DFT results

With HSE06, we obtain for Ca2Ga2Al2Se3S5 in P1 (remark: doubtful) a conduction-band effective mass of 0.48 m₀.
With LDA, we obtain for Sc$_2$HfAu$_2$ in P$\bar{3}$m1 a volume per atom of 20.8 Å³ per atom.
With PBEsol, we obtain for WSnS$_2$Te$_2$ in C2 (remark: doubtful) an average high-frequency dielectric constant of 9.297 and a zero-frequency electronic refractive index (directional average) of 3.049.
With r²SCAN, we obtain for Cu2NiPbO4 in P2/m (remark: not the ground state; without LO-TO splitting) a maximum zone-center phonon frequency (no LO-TO splitting) of 665 1/cm.
Calculations on Ga$_2$AlTe$_3$ in C2/m (+1.2% [010] uniaxial strain) with rVV10 (remark: without LO-TO splitting) yield a maximum zone-center phonon frequency (no LO-TO splitting) of 351 1/cm.
With HISS, we obtain for ordered Hg$_{0.75}$Zn$_{0.25}$Te in Amm2 (under 2 GPa) a theoretical band gap of 0.84 eV.
Calculations on ZrW$_2$AlC$_2$ in P6$_3$/mmc with MS2 yield a density of states within about 0.4 eV of the Fermi energy of 0.442 states/eV per atom.
Calculations on zirconium(IV) selenide (ZrSe$_2$) in R$\bar{3}$m with evGW0@PBEsol yield a theoretical minimum direct energy gap of 2.149 eV. As measured, ZrSe2 (P-3m1) has a smallest direct gap of 1.61 eV.